AgCuAl2Te4 [I-4]
functional: HSE06+D3
theoretical Eg: 2.32 eV

Na2PtGa [F-43m]
functional: r²SCAN+rVV10
theoretical Eg: 0.00 eV

YZr4Si3 [Amm2], spin-restricted
functional: r2SCAN
theoretical Eg: 0.00 eV

NaLaSiSe4 [I-4]
functional: HSE06
theoretical Eg: 2.14 eV

Cs3As2I9 [P-3m1]
functional: HSE06
theoretical Eg: 1.95 eV

CeZr2O6 [Pmmn]
functional: HSE06
theoretical Eg: 4.00 eV

Cd3O(OH)4 [R-3m]
functional: HSE06
theoretical Eg: 2.38 eV

Pt3AgB [P3m1]
functional: PBE
theoretical Eg: 0.00 eV

ScHfCo2 [Fm-3m]
functional: r2SCAN
theoretical Eg: 0.00 eV

Zn4B6O13 [I-43m]
functional: HSE06
theoretical Eg: 5.47 eV
measured: band gap = 5.82 eV (powder, absorption spectroscopy)

PbTh3Si4O16 [P-4m2]
functional: HSE06
theoretical Eg: 1.84 eV

K4NO4(NO3) [Cm]
functional: r2SCAN
theoretical Eg: 1.30 eV

AgCuI2 [P-4m2]
functional: HSE06
theoretical Eg: 2.40 eV

Cs2ZnO2 [Ibam]
functional: HSE06
theoretical Eg: 3.41 eV

Li4TlSbO6 [C2/m]
functional: HSE06
theoretical Eg: 2.86 eV

PtO2N2Cl6 [P21/c]
functional: HSE06
theoretical Eg: 2.51 eV

sodium lanthanum disulfide (NaLaS2) [P2/m]
functional: PBEsol
theoretical Eg: 1.86 eV

Nb4WTe2S2 [Cm]
functional: r²SCAN+rVV10
theoretical Eg: 0.00 eV

NiZrTe [I4/mmm]
functional: r²SCAN+rVV10
theoretical Eg: 0.00 eV

InTiSeBr5 [Pc]
functional: HSE06
theoretical Eg: 2.25 eV

K2NaAlO3 [C2/m]
functional: HSE06
theoretical Eg: 4.71 eV

Rb2ZnHfO4 [I-4]
functional: DD-r²SCANH with spin-orbit coupling
theoretical Eg: 6.39 eV

farringtonite magnesium orthophosphate [P21/c]
functional: HSE06
theoretical Eg: 7.16 eV

ThGeSe [P21/m]
functional: r²SCAN+rVV10
theoretical Eg: 0.00 eV